DFT results

Crystal & Symmetry & Case & Theory & Remark & Result & experimental value \\
\hline
IrNiMg & #74 & - & r²SCAN & the magnetic order is undecided & maximum local moment m$_{max}$ 0.05 Bohr magnetons; net magnetization 0.02 T; modulus of the electron spin polarization P(E$_{F}$) 0.00 %; energy of the lowest non-ferromagnetic order relative to the ferromagnetic state 0.0 meV per magnetic atom & - \\
SrHg4TeS4 & C2 & - & r²SCAN+rVV10 & - & K$_{0}$ 24 GPa & - \\
La12PtBi6Se5 & C2/m & - & r²SCAN+rVV10 & the magnetic order is undecided & net magnetization 0.08 Bohr magnetons per atom & - \\
ReK$_{3}$O$_{5}$ & #152 & - & HSE & - & theoretical E$_{g}$ (direct) 4.44 eV; theoretical band gap with SOC 4.34 eV; volumetric mass density 4.00 g/cc; ΔE vs. competing phases -83 meV per atom & - \\
Cu$_{2}$AgPS$_{4}$ & #31 & - & r²SCAN & - & volumetric mass density 4.43 g/cc; ΔE vs. competing phases -2 meV per atom; cohesive energy of the solid 3.57 eV atom⁻¹ & - \\
Cd$_{2}$CaP$_{2}$ & #164 & - & r²SCAN+rVV10 & - & net magnetization 0.00 Bohr magnetons per atom & - \\
ReAl$_{15}$Cu$_{8}$Ag$_{8}$S$_{32}$ & #81 & - & r²SCANh & - & theoretical band gap with SOC 1.30 eV; ΔE vs. competing phases 85 meV per atom & - \\
2H-WTe$_{2}$ & - & - & r²SCAN+rVV10 & - & ΔH$_{f}$ -0.08 eV atom⁻¹ & WTe2 (Pmn21): formation enthalpy = -38 kJ/mol (single crystal, 298.15 K, fluorine combustion calorimetry) \\
AlCu$_{2}$ & #63 & - & r²SCAN & - & ΔH$_{f}$ -0.23 eV atom⁻¹ & AlCu2 (γ): formation enthalpy = -68.9 kJ/mol, or -0.238 eV/atom \\
V$_{2}$CrAlO$_{6}$ & #146 & - & HSE & - & theoretical E$_{g}$ (direct) 3.02 eV; volumetric mass density 4.81 g/cc; ΔE vs. competing phases 17 meV per atom & - \\
Ce4NiSb4 & P63/mmc & - & r²SCAN & - & ΔH$_{f}$ -1.23 eV atom⁻¹ & - \\
ZnS & #205 & - & r²SCAN & - & average volume per atom 18.1 Å³ per atom & ZnS (16-layer polytype, P63mc): volume = 19.78 Å³/atom (diffraction) \\
Li$_{6}$TeS$_{2}$ & #151 & - & HSE & - & net magnetization 0.00 Bohr magnetons per atom & - \\
Cu$_{3}$P$_{4}$S$_{3}$I$_{3}$ & #62 & - & r²SCAN+rVV10 & - & theoretical energy gap 1.60 eV & - \\
NaSbTe2 & R-3m & - & HSE & - & theoretical energy gap 1.16 eV & NaSbTe2 (alloy, Fm-3m): band gap = 0.47 eV \\
Ga$_{2}$BeSiAs$_{4}$ & #82 & (102) face & r²SCAN & - & surface formation energy 0.86 J/m² & - \\
Nb$_{7}$TiN$_{12}$ & #6 & - & r²SCAN & - & ΔH$_{f}$ -1.16 eV atom⁻¹ & - \\
Al$_{4}$BeP$_{4}$Se & #31 & - & r²SCAN & - & elastic shear modulus 51 GPa; modulus of elasticity in tension 128 GPa & - \\
HfCa$_{2}$O$_{4}$ & #26 & - & HSE & - & theoretical energy gap 5.94 eV & - \\
Mo$_{15}$N$_{16}$ & #8 & (010) face & r²SCAN & - & surface formation energy 2.36 J/m² & - \\
dry ice (CO$_{2}$) & - & - & r²SCAN & - & net magnetization 0.00 Bohr magnetons per atom & - \\
Li2Mg30Zn8O39 & Pmm2 & - & r²SCAN & - & volumetric mass density 4.18 g/cc; cohesive energy of the solid 4.85 eV atom⁻¹ & - \\
Al$_{3}$W & #12 & (131) face & r²SCAN & - & surface formation energy 1.46 J/m² & - \\
Pt$_{4}$Si$_{7}$ & #166 & - & r²SCAN & - & lowest plasma frequency ω$_{p}$ along any direction 2.52 eV; largest principal plasma frequency 4.72 eV; plasma frequency along the a axis 4.72 eV; b-axis plasma frequency 4.72 eV; plasma frequency for light polarized along c 2.52 eV; square root of the Fermi-surface average of v_F² 7.17 10⁵ m/s & - \\